First-principles data

MgVI4 in R-3m, #166 was studied in PET-OMat-S+D3(BJ) (machine-learned potential), where its formation energy equals -1.05 eV per atom.

Experiment gives RuAl2 (orthorhombic TiSi2 type, Fddd) a Debye temperature of 520 K (ceramic, from elastic constants, ultrasonic pulse echo). RuAl2 in Pnma, #62 was studied in PET-OMAD-S (machine-learned potential), where its Debye temperature derived from elastic moduli equals 540.9 K.

Cd4PbS3Te2 in R3m, #160 was studied in DFT (LDA), where its formation energy equals -0.43 eV per atom.

Ag3Pt in I4/mmm, #139 was studied in DFT-PBEsol, where its direction-averaged ρλ equals 11.26 10⁻¹⁶ Ω m², its (ρλ)_ab equals 11.65 10⁻¹⁶ Ω m², its product of resistivity and electron mean free path along the c direction equals 10.56 10⁻¹⁶ Ω m², its Poisson's ratio (Voigt–Reuss–Hill average) equals 0.370, its polycrystalline longitudinal sound velocity equals 3.978 km/s and its polycrystalline shear wave velocity equals 1.806 km/s.